Formula & Space group & Case & experimental value & Functional & Remark & Result \\
\hline
W2SSe3 & Pmm2 & antimony substituting for selenium (site 1 of 3), 1/12 substitution & - & r2SCAN+rVV10 & doubtful: it includes the strain energy of another functional's geometry & substitutional energy 2.36 eV \\
Ir3Rh & I4/mmm & (100) slab, t_film = 5.7 Å & - & r2SCAN meta-GGA & doubtful & electronic density of states near the Fermi level (within about 0.2 eV) 1.291 states/eV per atom \\
AuIn2 & Fm-3m & iridium substituting for indium, 1/16 substitution & - & HSE06 hybrid DFT & doubtful & electronic density of states near the Fermi level (within about 0.4 eV) 0.325 states/eV per atom \\
Tl3TaS4 & I-43m & niobium substituting for tantalum, 1/4 substitution & undoped Tl3TaS4 (I-43m): band gap = 2.7 eV (optical absorption edge) & GW (G0W0 from r2SCAN) & - & calculated widest DOS gap near the Fermi level E_F 3.452 eV; calculated HOMO-LUMO gap 3.452 eV \\
rhombohedral bismuth telluride & R-3m & iodine substituting for tellurium (3-fold site), 1/21 substitution & - & PET-OMAD-S+D3(BJ) (machine-learned potential) & - & substitutional energy -0.55 eV \\
Hf5MnRh4 & P4/mmm & (110) slab, t_film = 6.8 Å & - & MACE-MPA-0 (machine-learned potential) & - & surface energy per unit area 1.57 J m-2 \\
HgZn4SeTe4 & R3m & (11-20) slab, t_film = 8.6 Å & - & GGA-PBEsol & - & valence band maximum below the vacuum level 5.22 eV \\
MnPt2Se6 & - & P substituting for Se (next to 1 Mn and 2 Pt) in a sheet, 1 in 18 & - & GGA-PBEsol & - & workfunction 5.20 eV \\
BaCuO2 (barium cuprate) & P4/mmm & - & - & PBEsol+DMFT & - & largest lasting magnetic moment of any d shell in the paramagnetic regime 0.098 μB; max. instantaneous d moment 0.673 μB \\
Y2Sc3InN6 & Pmm2 & neutral scandium on the yttrium site (site 2 of 2), cell size N_atoms = 24 & - & r2SCANh & - & calculated widest DOS gap near the Fermi level E_F 1.512 eV; calculated HOMO-LUMO gap 1.512 eV \\
Cs2Rb4Au6Sb3As & Pm & - & - & r2SCAN0 & doubtful: it includes the strain energy of another functional's geometry & formation energy referenced to the R-3m phases of CsRb2Au3Sb2 and CsRb2Au3As2 1.911 meV per atom \\
GaAl3B2P6 & C2 & - & - & r2SCAN meta-GGA & - & calculated widest DOS gap near the Fermi level E_F 1.126 eV; calculated HOMO-LUMO gap 1.126 eV \\
Zr3C2Sn MAX phase & - & molybdenum substituting for zirconium (3-fold site), 1/18 substitution & - & r2SCAN+SOC & - & electronic density of states near the Fermi level (within about 0.4 eV) 0.329 states/eV per atom \\
Ag3In & C2/m & neutral Ag vacancy (site 1 of 3), 32-atom cell & - & r2SCAN meta-GGA & - & electronic density of states near the Fermi level (within about 0.4 eV) 0.314 states/eV per atom \\
Ti2Al & P-62m & (10-10) slab, t_film = 4.3 Å & - & r2SCAN+D3(BJ)-ATM & - & workfunction 3.44 eV \\
CaNiSi2 & P63/mmc & - & - & GGA-PBEsol & - & cell volume per atom 16.8 A^3/atom \\
Zr2ZnN & P63/mmc & boron substituting for nitrogen, dopant: B, 5.56% & - & GGA-PBEsol & - & electronic density of states near the Fermi level (within about 0.4 eV) 0.585 states/eV per atom \\
orthorhombic CaVO3 & Pnma & (100) slab, t_film = 10.6 Å & - & r2SCAN+D3(BJ) & - & workfunction 4.07 eV \\
TiVAl2 & - & (100)-oriented slab, thickness ≈ 8 Å, indexed as {110} in the underlying tetragonal cell & - & r2SCAN meta-GGA & - & electronic density of states near the Fermi level (within about 0.2 eV) 0.638 states/eV per atom \\
Ba2AgB2O6 & C2/m & germanium substituting for boron, 1/6 substitution & - & MACE-MPA-0 (machine-learned potential) & - & substitutional energy 1.84 eV \\
Ba2ZnAl & R3m & (11-20) slab, t_film = 8.9 Å & - & r2SCAN meta-GGA & - & electronic density of states near the Fermi level (within about 0.2 eV) 1.078 states/eV per atom \\
Ta3WMo2 & Cmmm & (100) surface, 4.6 Å film & - & PET-OMAD-S (machine-learned potential) & - & surface energy per unit area 2.75 J m-2 \\
ThCr2Si2-type SrCo2Si2 & - & neutral cobalt vacancy, cell size N_atoms = 25 & - & r2SCAN meta-GGA & - & mean outward displacement of first-shell atoms from the defect site -0.257 angstrom; maximum displacement of a host atom from its unrelaxed position 0.308 angstrom \\
AgAlSe2O8 & C2/m & zinc substituting for aluminum, 1/4 substitution & - & r2SCAN meta-GGA & - & length of lattice vector a 8.163 angstrom; b 5.384 angstrom; length of lattice vector c 7.150 angstrom; average distance from the dopant site to its 6 nearest neighbors 2.055 angstrom; relative change in volume per atom 0.953 % \\
Ba2Pd4Sn3Bi & C222 & lead substituting for tin (5-fold site), 1/9 substitution & - & r2SCAN meta-GGA & - & electronic density of states near the Fermi level (within about 0.4 eV) 0.486 states/eV per atom \\
LaBiO4 & P21/c & fluorine substituting for oxygen (site 4 of 4), 1/16 substitution & - & r2SCAN+D4 & - & substitutional energy -1.52 eV \\
In2AlAsSb2 & P3m1 & neutral aluminum on the antimony site (site 2 of 4), cell size N_atoms = 36 & - & GGA-PBEsol & - & calculated HOMO-LUMO gap 0.000 eV \\
BaThSb2 & R-3m & (11-20) slab, t_film = 9.2 Å & - & HSE06 hybrid DFT & - & CBM depth below vacuum 3.00 eV \\
Ni7GaP2 & I4/mmm & - & - & GGA-PBEsol & without LO-TO splitting & highest Γ-point phonon frequency 405 cm^-1 \\
TaW4Mo & P21/m & (001) slab, t_film = 15.5 Å & - & DFT-LDA & - & calculated E_g 0.00 eV \\
CaSn2Te3 & Immm & (100) surface, 11.2 Å film & - & r2SCAN meta-GGA & - & CBM depth below vacuum 3.71 eV \\
GeS2 (germanium disulfide) & Fdd2 & (010) slab, t_film = 20.7 Å & - & GGA-PBEsol & - & CBM depth below vacuum 4.49 eV \\